Simulation summary

According to r²SCAN0, FeTeSe (P2/m) has a calculated widest gap near the Fermi level of 1.057 eV and a calculated gap between filled and empty levels of 1.057 eV.
At the PET-OMat-S (machine-learned potential) level, Mn substituting for Mg in D019 Mg3Y (P63/mmc) (1 in 18) shows a substitution energy of 0.91 eV.
According to HSEsol, a 2D sheet of Sb2SSe2 (R-3m) (2-layer) has a calculated smallest direct gap of 0.685 eV. In the lab, Sb2SSe2 (alloy, Pnma) shows a band gap of 1.25 eV (nanostructure, optical absorption).
At the PBEsol level, Sc3ZrSn2 (P-4m2) shows a density of states within about 0.4 eV of the Fermi level of 0.854 states/eV per atom.
At the HSE06 level, Ir8Rh2Co(001) (C2/m) (d_slab = 5.8 Å) shows a work function of 4.94 eV.
According to r2SCAN, a titanium-for-zirconium substitution in HfZrSbAs (P6_3mc) (1 out of 8) has a density of states within about 0.4 eV of the Fermi level of 0.316 states/eV per atom.
According to HSE06, a neutral platinum monovacancy (next to 10 Pt and 2 Sb) in Pt8Sb (I4/mmm) (27-atom host supercell) has a density of states within about 0.4 eV of the Fermi level of 0.672 states/eV per atom.
At the r²SCAN+rVV10 level, Ba2PbF6(001) (Immm) (d_slab = 6.4 Å) shows an electron affinity of 0.30 eV.
At the HSE06 level, Ge substituting for Bi in LaGaSbBi (P21) (1 in 8) (remark: doubtful: it includes the strain energy of another functional's geometry) shows a substitution energy of 0.73 eV.
At the MACE-MPA-0 (machine-learned potential) level, Sr2Pd6Cu3Ag (P-6m2) shows a volume of 18.7 Å³/atom.
According to PET-OMat-S (machine-learned potential), Nb2CuAl3 (P6_3/mmc) has an elastic constant C44 of 91.10 GPa, a Poisson's ratio (Hill average) of 0.217, a longitudinal speed of sound in a polycrystal of 6.772 km/s, a transverse speed of sound in a polycrystal of 4.072 km/s and an elastic Debye temperature of 540.0 K.
At the PBEsol level, a neutral Ge-on-Ga antisite in Ca3Pd2Ga3Ge (P31m) (27-atom cell, from the pure elements) shows a formation energy of 0.06 eV.
According to r²SCAN+D3(BJ), ordered PtS1.25Te0.75 (Pm) has a density of states within about 0.4 eV of the Fermi level of 0.234 states/eV per atom.
According to HSE06, HgZn4SeTe4(010) (Cm) (d_slab = 4.3 Å) has an electron affinity of 3.02 eV.
According to r2SCAN, Mg2IrAl3 (P6_3/mmc) has a lattice constant a of 5.225 Å and a lattice constant c of 8.436 Å.
According to r²SCAN+rVV10, Li4Sr4Bi3Sb (I4mm) (remark: doubtful: it includes the strain energy of another functional's geometry) has an energy of mixing from LiSrBi and LiSrSb in the P4/nmm structure of 1.291 meV/atom.
According to r2SCAN, Ir substituting for Co (next to 2 Ag, 8 Co and 2 Cu) in Co6AgCu (C2/m) (1 in 24) (remark: doubtful: it includes the strain energy of another functional's geometry) has a substitution energy of 0.01 eV.
According to optB88-vdW, neutral antisite silicon on the germanium sublattice in Ti3TaGe2Si6 (C222) (24-atom host supercell) has a density of states within about 0.4 eV of the Fermi level of 0.300 states/eV per atom.
According to r2SCAN, neutral antisite scandium on the gallium sublattice in ScPt2Zn2Ga2 (R-3m) (28-atom host supercell) has a density of states within about 0.4 eV of the Fermi level of 0.412 states/eV per atom.
At the HSE06 level, Re substituting for Hf in rock-salt HfN (Fm-3m) (1 in 16) shows a density of states within about 0.4 eV of the Fermi level of 0.259 states/eV per atom.
At the HSEsol level, a neutral Na vacancy in a sheet of Na2PdCl6 (36-atom cell) (remark: doubtful) shows an ionization energy of 8.47 eV.
According to PET-OMAD-S (machine-learned potential), Y4PtIn3 (P4/mmm) has a volume of 24.3 Å³/atom.
According to HSE06, Pt5Sn(100) (C2/m) (d_slab = 12.5 Å) has a calculated band gap of 0.00 eV.
According to mBEEF, neutral antisite hafnium on the titanium sublattice in Hf3Ti3Ge2Si (P31m) (27-atom host supercell) has a density of states within about 0.4 eV of the Fermi level of 0.600 states/eV per atom.